{"formula": "V5GaGe2", "sg": "C2/c", "xc": "r2SCAN+SOC", "DOS within ~0.4 eV of E_F [states/eV per atom]": 0.767}
{"formula": "8H-SiC", "sg": "P63mc", "xc": "r2SCAN meta-GGA", "unit cell dimension a [Å]": 3.078, "c [Å]": 20.13, "expt.": "a = 3.079, c = 20.147 Å (8H1 (ccch stacking))"}
{"formula": "MgScAu2Si2", "sg": "Amm2", "case": "Ge substituting for Si, 1 in 8", "xc": "DFT (PBEsol)", "DOS within ~0.4 eV of E_F [states/eV per atom]": 0.304}
{"formula": "MgVO3", "sg": "Cmcm", "case": "Fe substituting for V, 1 in 8", "xc": "DFT (PBEsol)", "energy of substitution [eV]": 3.7}
{"formula": "Rb4AuICl2", "sg": "P2/m", "case": "O substituting for Cl (site 2 of 2), 1 in 8", "xc": "r2SCAN+D3(BJ)-ATM", "total magnetic moment per cell [μB]": 1, "largest local magnetic moment (spin contribution) [μB]": 0.985}
{"formula": "Ti2NbIn", "sg": "Fm-3m", "xc": "DFT (PBEsol)", "elastic stiffness c44 [GPa]": 65.55, "Poisson's ratio (Hill)": 0.333, "longitudinal sound velocity v_l (polycrystalline) [km/s]": 5.320, "polycrystalline transverse sound velocity [km/s]": 2.664, "Debye temperature (elastic) [K]": 343.2}
{"formula": "Nb3B4", "sg": "Immm", "xc": "DFT (PBEsol)", "atomic volume [A^3/atom]": 10, "expt.": "volume = 10.97 Å³/atom (diffraction)"}
{"formula": "chalcopyrite CuGaS2", "case": "Hf substituting for Cu, 1 in 8", "xc": "MS0", "remark": "doubtful: the moment doesn't fit the electron count, so bands are partly filled on this k-mesh", "total magnetic moment per cell [μB]": 1.666, "largest local magnetic moment (spin contribution) [μB]": 0.653}
{"formula": "Li3Ta3O8N", "sg": "P-1", "case": "close pair", "xc": "r2SCAN+D3(BJ)-ATM", "calculated largest E_g near the Fermi energy [eV]": 2.347, "calculated energy of the lowest unoccupied state relative to the highest occupied state [eV]": 2.347}
{"formula": "Ta2W5MoN8", "sg": "P1", "case": "Cl substituting for N (site 8 of 8), 1 in 16", "xc": "OFR2", "remark": "doubtful: the cells may differ in a second way, such as a distortion that only some of them made, so their differences needn't come from the stated change", "DOS within ~0.4 eV of E_F [states/eV per atom]": 0.371}
{"formula": "RuPt", "sg": "P4/mmm", "case": "(110) face, 11.4 Å film", "xc": "vdW-DF-cx", "DOS within ~0.2 eV of E_F [states/eV per atom]": 1.466}
{"formula": "InGa5AlSb7", "sg": "Cm", "case": "neutral Sb vacancy (site 5 of 7), 42-atom cell", "xc": "r2SCAN meta-GGA", "average outward breathing displacement of the defect's nearest neighbours [Å]": -0.427, "max. displacement of host atoms [Å]": 0.624}
{"formula": "Na2ZrSe3", "sg": "C2/m", "case": "(010) face, 6.0 Å film", "xc": "vdW-DF-cx", "IP [eV]": 5.3}
{"formula": "Ca3N2", "sg": "P-3m1", "case": "(10-11) face, 8.9 Å film", "xc": "HSE06 hybrid DFT", "mean nearest-neighbour distance [Å]": 2.374, "slab thickness between the outermost nuclei [Å]": 8.000, "separation of the closest pair of atoms [Å]": 2.286}
{"formula": "Mg3MoO6", "sg": "R3", "case": "neutral Mg on the Mo site, 70-atom cell, from the pure elements", "xc": "r2SCAN meta-GGA", "E_form [eV]": 8.3}
{"formula": "AgIn5S4Se4", "sg": "P-42m", "case": "N substituting for Se, 1 in 8", "xc": "r2SCAN meta-GGA", "unit cell dimension a [Å]": 5.689, "c [Å]": 11.65, "average of the 3 shortest interatomic distances from the doping site [Å]": 2.134, "ΔV/V (per-atom volumes) [%]": -2.377}
{"formula": "YRuGa", "sg": "P-6m2", "case": "neutral Y vacancy, 36-atom cell", "xc": "rev-vdW-DF2", "DOS within ~0.4 eV of E_F [states/eV per atom]": 0.656}
{"formula": "La3Cu", "sg": "P4/mmm", "case": "(110) face, 10.3 Å film", "xc": "r2SCAN+SOC", "surface energy σ [J/m^2]": 0.7}
{"formula": "Sb4O5Cl2", "sg": "P21/c", "case": "S substituting for Cl, 1 in 8", "xc": "DFT (PBEsol)", "energy of substitution [eV]": 2.3}
{"formula": "AuCuIn2Te4", "sg": "Fmm2", "xc": "PET-OMAD-S+D3(BJ) (machine-learned potential)", "atomic volume [A^3/atom]": 30}
{"formula": "RbKZnGe", "sg": "Amm2", "case": "Pb substituting for K, 1 in 8", "xc": "HSEsol", "remark": "doubtful", "calculated energy of the lowest unoccupied state relative to the highest occupied state [eV]": 0.192, "total magnetic moment per cell [μB]": 1}
{"formula": "La2Pt3NiIn2", "sg": "P3m1", "case": "(11-20) face, 4.6 Å film", "xc": "r2SCAN meta-GGA", "mean nearest-neighbour distance [Å]": 2.621, "slab thickness between the outermost nuclei [Å]": 2.656, "separation of the closest pair of atoms [Å]": 2.483}
{"formula": "La3Pd2Pt2Ga4", "sg": "Immm", "xc": "PET-MAD-S 1.6 (machine-learned potential)", "atomic volume [A^3/atom]": 21}
{"formula": "cristobalite-type PNO", "sg": "I212121", "case": "neutral P vacancy defect, 48-atom cell, from the pure elements", "xc": "GAM", "remark": "doubtful: it includes the strain energy of another functional's geometry", "E_form [eV]": 8.2}
{"formula": "HfS3", "sg": "P21/m", "case": "Ru substituting for S (site 2 of 3), 8.33% Ru", "xc": "PBEsol+DMFT", "maximum dynamically screened moment of a d shell in the paramagnetic state [μB]": 1.407, "largest instantaneous d-shell moment m_inst [μB]": 1.905}
{"formula": "Zr3Co2Zn", "sg": "P4/mmm", "case": "neutral N interstitial, 24-atom cell, from the pure elements", "xc": "HSE06 hybrid DFT", "remark": "doubtful: it includes the strain energy of another functional's geometry", "E_form [eV]": -3.2}
{"formula": "GaAl6PAs6", "sg": "R3m", "xc": "r2SCAN meta-GGA", "unit cell dimension a [Å]": 3.993, "c [Å]": 68.47}
{"formula": "VIn2AlO6", "sg": "R3", "case": "Mn substituting for V, 1 in 4", "xc": "EV93", "calculated largest E_g near the Fermi energy [eV]": 1.359, "calculated energy of the lowest unoccupied state relative to the highest occupied state [eV]": 0.000}
{"formula": "Hf2Ta2S5Se3", "sg": "P3m1", "case": "neutral Se on the S site (site 5 of 5), 36-atom cell", "xc": "GAM", "DOS within ~0.4 eV of E_F [states/eV per atom]": 0.336}
{"formula": "Rb2LiAlH6", "sg": "Fm-3m", "case": "(110) face, 5.6 Å film", "xc": "DFT-LDA", "EA [eV]": 1.8}
{"formula": "ramsdellite TiO2", "sg": "Pnma", "case": "Rh substituting for Ti, 1 in 8", "xc": "HSE06 hybrid DFT", "remark": "doubtful: it includes the strain energy of another functional's geometry", "energy of substitution [eV]": 7.8}
{"formula": "K5LiSb2", "sg": "R-3m", "xc": "DFT (PBEsol)", "incompressibility [GPa]": 14}